At the r²SCAN+SOC level, Sn substituting for Pb in Sr4PbO5 (space group I4) (1 in 4) shows a computed widest band gap in the vicinity of the Fermi level of 2.696 eV and a computed energy gap between occupied and unoccupied states of 2.696 eV.

According to PBEsol, BaBePH (space group P3m1) has an atomic volume of 16.8 Å³/atom.

According to B3LYP, a Hg-on-In substitution (site 2 of 2) in rhombohedral Y3InO6 (space group R-3) (site fraction 1/4) has a computed widest band gap in the vicinity of the Fermi level of 3.753 eV, a computed energy gap between occupied and unoccupied states of 0.000 eV, a total spin magnetic moment of the cell of 1 μB and a maximum spin magnetic moment on a single atom of 0.159 μB. Measurements on Y1.5In0.5O3 (alloy, Ia-3) find a band gap of 4.7 eV (film, UV-vis transmission).

According to PBEsol, tetragonal MgZrRuRh (space group P4mm) has a DOS within ~0.4 eV of E_F of 0.491 states/eV per atom.

At the HSE06 level, zinc-blende ScN shows an atomic volume of 14.4 Å³/atom. In the lab, ScN (Fm-3m) shows a volume of 10.94 Å³/atom (diffraction).

According to r2SCAN, triclinic SrAs2Se4 (space group P1) has a crystallographic density D_x of 4.411 g/cc, a mean nearest-neighbour (NN) spacing of 2.472 Å, a unit cell dimension a of 5.942 Å, a cell parameter along the b axis of 6.152 Å, a cell parameter along the c axis of 6.214 Å and a mean nearest-neighbor distance d_NN(Se) of 2.390 Å.

According to PBEsol, a neutral Si vacancy (site 2 of 5) in tetragonal GeSi4 (space group I-4m2) (50-atom cell, Si-rich growth conditions) (remark: doubtful) has a formation energy E_f of 3.58 eV.

At the PBEsol level, hexagonal YAuIn(10-10) (space group P-62m) (13.2 Å thick) shows a γ_surf of 1.42 J m⁻².

At the HISS level, rhombohedral BaNiCu2(11-20) (space group R-3m) (6.2 Å thick) (remark: doubtful: it includes the strain energy of another functional's geometry) shows a γ_surf of 0.84 J m⁻².

According to r2SCAN, neutral Sc on the Ga site (site 2 of 3) in orthorhombic Sc6InGa5 (space group Immm) (24-atom host supercell) has a mean outward relaxation of the nearest neighbours around the defect of -0.011 Å and a maximum host-atom displacement of 0.312 Å.

At the r2SCAN level, a sheet of ZnMoO4 (space group C2/c) (2 layers) shows a CBM depth below vacuum of 4.89 eV.

According to HISS, a neutral Si-on-Ge antisite (next to 2 Ge and 2 Si) in Ge4SiC (space group I-4m2) (30-atom cell) has a DOS within ~0.4 eV of E_F of 0.008 states/eV per atom.

According to HSE06, the (11-20) surface of InAl3Sb4 (space group R3m) (11.1 Å film) has a CBM depth below vacuum of 4.05 eV.

According to HSE06, Gd substituting for Y in AlB2-type YB2 (space group P6/mmm) (1 in 18) has an energy of substitution of 0.49 eV.

According to HISS, a sheet of TaOI2 (space group C2/m) (1 layer) has an IP of 5.94 eV.

According to PBEsol, triclinic AgTl2AsSe4 (space group P1) has a unit cell dimension a of 6.421 Å, a cell parameter along the b axis of 6.456 Å and a cell parameter along the c axis of 6.459 Å.

According to PBEsol, a neutral Ni vacancy in monoclinic NiAg2CuO4 (space group P2/m) (32-atom host supercell) (remark: doubtful: this method may have relaxed the cell to another structure than the given one) has a DOS within ~0.4 eV of E_F of 0.532 states/eV per atom, a spin polarization around the Fermi energy of -5.31 %, a total spin magnetic moment of the cell of 3.515 μB and a maximum spin magnetic moment on a single atom of 0.420 μB.

At the HSE06 level, a neutral Rh vacancy (site 1 of 2) in tetragonal Rh3Pt (space group I4/mmm) (32-atom cell, Pt-rich growth conditions) (remark: doubtful: it includes the strain energy of another functional's geometry) shows a formation energy E_f of 1.87 eV.

According to r2SCAN, NbIrCo (space group P63/mmc) has a unit cell dimension a of 4.233 Å, a cell parameter along the c axis of 5.348 Å, a crystallographic density D_x of 13.77 g/cc, a mean nearest-neighbour (NN) spacing of 2.521 Å and a smallest interatomic separation of 2.444 Å.

According to PET-OMat-S (machine-learned potential), orthorhombic La2Pd2Pt2AgGa3 (space group I212121) has a K_0 of 97 GPa.

According to rev-vdW-DF2, the (100) surface of Ta3Mo (space group P21/m) (10.6 Å film) has a DOS within ~0.2 eV of E_F of 1.046 states/eV per atom.

At the r²SCAN+D3(BJ)-ATM level, neutral Sn on the Se site (7-fold site) in monoclinic Cs2SrSn2Se4 (space group C2/m) (27-atom supercell, elemental reference states) shows a formation energy E_f of 3.62 eV.

According to HSE12s, the (010) surface of La3Mn2N5 (space group Immm) (5.6 Å film) (remark: not the ground state) has a magnetic moment of 0.68 μB/atom.

At the LDA level, orthorhombic Ca3Ga2Ge2(0 1 0) (space group Immm) (11.1 Å thick) shows a DOS within ~0.2 eV of E_F of 0.440 states/eV per atom.